Simulation summary

When CuCo3LuC (space group P6/mmm) (-0.8% axial strain in the [0001] direction) is calculated with r2SCAN, the electronic DOS in a window of about ±0.4 eV centered on the Fermi energy is 0.824 states/eV per atom, the elastic strain energy is 0.813 meV atom⁻¹ and the tension-positive uniaxial stress is -2.464 GPa. When magnesium orthogermanate (space group I4/mmm) is calculated with MACE-MPA-0 (machine-learned potential), the cell volume per atom is 10.7 Å^3/atom. In the lab, Mg2GeO4 (Fd-3m) shows a volume of 10.01 Å³/atom (diffraction). When NiEuGe3 (space group I4mm) is calculated with rSCAN, the net magnetization is 1.35 μ_B/atom. When it is measured, the saturation moment per atom is 1.4 μB (BaNiSn3-type tetragonal, single crystal, in a saturating field, 1.8 K, single-crystal magnetisation). When Si3As4 (space group P-43m) is calculated with GW (G₀W₀@PBE), the calculated bandgap is 0.75 eV. We ran rMS-RPBEl on NiCoFe14 (space group I4/mmm) and found that its net magnetization is 2.33 μ_B/atom. When VMnInBr6 (space group P312) is calculated with mBEEF, the electronic DOS in a window of about ±0.2 eV centered on the Fermi energy is 0.475 states/eV per atom, the spin polarisation of the electronic states near the Fermi level is 96.47 % and the highest spin moment of any atom is 4.507 Bohr magnetons. When KSnAs (space group P63mc) (-1% biaxial strain in the (10-10) plane) is calculated with r2SCAN, the lattice parameter c is 12.68 Å, the density is 4.126 g/cc, the average nearest-neighbor distance is 2.908 Å, the d_min(Sn–first shell) is 2.719 Å, the distance from tin to the furthest atom in its first coordination sphere is 2.733 Å and the out-of-plane strain ε_⊥ for the (10-10) orientation is 0.573 %. Measurements on unstrained KSnAs (P63mc) find a = 4.102, c = 12.816 Å (diffraction). When Pt2TiS6 (space group P-31m) is calculated with rev-vdW-DF2, the electron effective mass m* is 1.33 mₑ.